{"compound": "magnesium orthosilicate (Mg2SiO4)", "space_group": "I-42d, #122", "method": "r²SCAN+D3(BJ)-ATM", "volume [Å³ per atom]": 10.9, "experiment": "Mg2SiO4 (Pnma): volume = 10.37 Å³/atom (295 K, diffraction)"}
{"compound": "NbMo2", "space_group": "Fmmm", "method": "PBEsol", "volume [Å³ per atom]": 16.0}
{"compound": "In2S2Se", "space_group": "R-3m", "method": "r²SCAN+D3(BJ)", "volume [Å³ per atom]": 23.3}
{"compound": "OTe3Zn4", "space_group": "P-43m, #215", "method": "SevenNet-0 (machine-learned potential)", "volume [Å³ per atom]": 24.8}
{"compound": "RuCoNiAl3 intermetallic", "space_group": "P4mm, #99", "system": "(001) in-plane biaxial strain of +2%", "method": "r²SCAN", "volume [Å³ per atom]": 12.5}
{"compound": "rubidium cesium niobium oxide Rb2CsNbO4", "space_group": "I-42m, #121", "method": "SevenNet-0 (machine-learned potential)", "volume [Å³ per atom]": 25.7}
{"compound": "copper silicide Cu2Si", "space_group": "Fm-3m, #225", "method": "vdW-DF3-opt1", "volume [Å³ per atom]": 13.6}
{"compound": "RhPt3 intermetallic", "space_group": "I4/mmm, #139", "method": "r²SCAN", "volume [Å³ per atom]": 14.9}
{"compound": "zincblende mercury telluride", "system": "+1% axial strain in the [111] direction", "method": "Stillinger-Weber (force field)", "volume [Å³ per atom]": 33.8, "experiment": "unstrained HgTe (F-43m): volume = 33.70 Å³/atom (diffraction)"}
{"compound": "barium niobium oxide Ba2Nb2O7", "space_group": "C2/m, #12", "system": "at 12 GPa", "method": "SevenNet-l3i5 (machine-learned potential)", "volume [Å³ per atom]": 14.6}
{"compound": "Cd6SeTe5", "space_group": "P-4m2", "method": "PET-OMat-S (machine-learned potential)", "volume [Å³ per atom]": 35.2}
{"compound": "bismuth niobate (BiNbO4)", "space_group": "C2/c, #15", "system": "(001) in-plane biaxial strain of -2%", "method": "r²SCAN", "volume [Å³ per atom]": 12.9, "experiment": "unstrained BiNbO4 (P-1): volume = 13.55 Å³/atom (diffraction)"}
{"compound": "ordered CdS0.2Se0.6Te0.2", "space_group": "R3m, #160", "method": "SevenNet-l3i5 (machine-learned potential)", "volume [Å³ per atom]": 30.3}
{"compound": "YCoAl2 intermetallic", "space_group": "Cmcm, #63", "method": "PBEsol", "volume [Å³ per atom]": 17.2}
{"compound": "AgAu2In intermetallic", "space_group": "P4/mmm, #123", "method": "PBEsol", "volume [Å³ per atom]": 17.9}
{"compound": "Ga5P3Sb2", "space_group": "R3m", "system": "+1.6% uniaxial strain along [11-20]", "method": "N12", "volume [Å³ per atom]": 23.3}